Computed values

Formula, Symmetry, Method, Cell volume per atom [Å3/atom], expt.
La2Mo3O12, C2/c, r²SCAN+U, 15, volume = 15.21 Å³/atom (diffraction)
CsBaNbS4, P2_1/m, DFT-r2SCAN, 34, -
La3AlGe3, Imm2, DFT-r2SCAN, 26, -
NaGdSe2, R-3m, DFT-r2SCAN, 26, -
Y3Cu2Ge4, C2/m, DFT-r2SCAN, 20, -
Zr3Zn3C, Fd-3m, DFT-r2SCAN, 16, -
LaC, P-1, DFT-r2SCAN, 25, -
TbOsB2, Pnma, DFT-r2SCAN, 12, -
MgAu2, Pnma, r²SCAN+rVV10, 17, -
Ti2Ge3Si, C222_1, DFT-r2SCAN, 15, -
YHg2Te, Cmcm, r²SCAN+rVV10, 26, -
Be2Ge2Sb3P, C2, DFT-r2SCAN, 23, -